Computed values

[PET-OMat-S (machine-learned potential)] tetragonal Cr2MnFe [P4/mmm]: mean atomic volume = 11 Å³ per atom
[DFT-PBE] Pb3HfTi2O9 [P-3m1]: mean atomic volume = 13 Å³ per atom
[SevenNet-0 (machine-learned potential)] PtNi7Si4 [Pmm2]: mean atomic volume = 12 Å³ per atom
[SevenNet-l3i5 (machine-learned potential)] Zr2Ti2NbN5 [Immm], at 4 GPa: mean atomic volume = 11 Å³ per atom
[vdW-DF-cx] rhombohedral ordered KCl0.5Br0.5 [R-3m], uniaxial strain ε = +1.5% along [11-20]: mean atomic volume = 34 Å³ per atom
[PET-OMAD-S (machine-learned potential)] orthorhombic ordered Sn0.3Ge0.3Si0.4 [Imm2], (100) biaxial strain, ε = +2.4%: mean atomic volume = 26 Å³ per atom
[GFN1-xTB (tight binding)] trigonal TaW2MoS8 [P3m1]: mean atomic volume = 17 Å³ per atom
[DFT-r2SCAN] diopside (calcium magnesium metasilicate) [C2/c], (001) biaxial strain, ε = -1%: mean atomic volume = 11 Å³ per atom; vs observed: unstrained CaMgSi2O6 (C2/c): volume 10.93 Å³/atom (10 K, diffraction)
[PET-OMat-S (machine-learned potential)] tetragonal RuPdGe [P4/nmm], (001) biaxial strain, ε = +3%: mean atomic volume = 16 Å³ per atom
[PET-OMAD-S (machine-learned potential)] B2NP [R3m], -2.4% biaxial strain in the (0001) plane: mean atomic volume = 8 Å³ per atom
[PET-OMAD-S (machine-learned potential)] trigonal K2PdC2 [P-3m1]: mean atomic volume = 23 Å³ per atom
[DFT-PBEsol] rhombohedral lithium scandium tetrafluoride [R-3m], at p = 7.5 GPa: mean atomic volume = 10 Å³ per atom
[revPBE+U] tetragonal NaLaHf2O6 [P4/mmm], at p = 12 GPa: mean atomic volume = 13 Å³ per atom
[BLYP] trigonal B2AlSb3 [P3m1]: mean atomic volume = 23 Å³ per atom
[DFT-PBEsol] tetragonal ordered InP0.5As0.5 [I-42d], (100) biaxial strain, ε = +2.4%: mean atomic volume = 27 Å³ per atom
[WC] Cs2LiInCl6 [Fm-3m]: mean atomic volume = 27 Å³ per atom; vs observed: Cs2LiInCl6 (R-3m): volume 28.02 Å³/atom (diffraction)
[PET-OMAD-S (machine-learned potential)] orthorhombic Se2MoO9 [Cmmm]: mean atomic volume = 13 Å³ per atom
[PBE+U] orthorhombic CuCrNbO4 [C222_1]: mean atomic volume = 16 Å³ per atom
[WC] tetragonal CaMnFeP2 [I-4m2], (001) biaxial strain, ε = +2%: mean atomic volume = 15 Å³ per atom
[DFT (LDA)] Mg2ZnO3 [P-3m1], +1% biaxial strain in the (0001) plane: mean atomic volume = 9 Å³ per atom
[SevenNet-l3i5 (machine-learned potential)] zircon-type cerium orthovanadate, (100) biaxial strain, ε = +0.8%: mean atomic volume = 15 Å³ per atom; vs observed: unstrained CeVO4 (I41/amd): volume 14.62 Å³/atom (diffraction)
[SevenNet-l3i5 (machine-learned potential)] tetragonal Sr2PbSnO6 [P4/mmm]: mean atomic volume = 15 Å³ per atom
[DFT-r2SCAN] fluorite TiO2 [Fm-3m]: mean atomic volume = 9 Å³ per atom; vs observed: TiO2 (P42/mnm): volume 10.41 Å³/atom (diffraction)
[DFT-PBE] trigonal ordered Ge0.75Si1.25C [P3m1], at p = 3 GPa (remark: doubtful: the k-mesh, or the interpolation on it, may be too coarse): mean atomic volume = 15 Å³ per atom
[PET-OMAD-S (machine-learned potential)] trigonal Ga2AlN3 [P3m1], (11-20) biaxial strain, ε = +2%: mean atomic volume = 11 Å³ per atom
[DFT-PBEsol] orthorhombic ZrSeS [Imma]: mean atomic volume = 24 Å³ per atom
[DFT-r2SCAN] monoclinic ZrWO5 [Pm], (001) biaxial strain, ε = -1%: mean atomic volume = 13 Å³ per atom
[SevenNet-0 (machine-learned potential)] rhombohedral ordered Sn0.25Si0.75 [R-3m]: mean atomic volume = 23 Å³ per atom
[MACE-MPA-0 (machine-learned potential)] Li8GeO6 [P63cm]: mean atomic volume = 10 Å³ per atom; vs observed: volume 9.37 Å³/atom (diffraction)
[SevenNet-l3i5 (machine-learned potential)] orthorhombic Ga3PBi2 [Imm2]: mean atomic volume = 28 Å³ per atom
[rVV10] trigonal Ge2SbScTe5 [P3m1], (0001) biaxial strain, ε = +3.6%: mean atomic volume = 31 Å³ per atom
[DFT-r2SCAN] GdFeO3-type barium zirconium sulfide: mean atomic volume = 25 Å³ per atom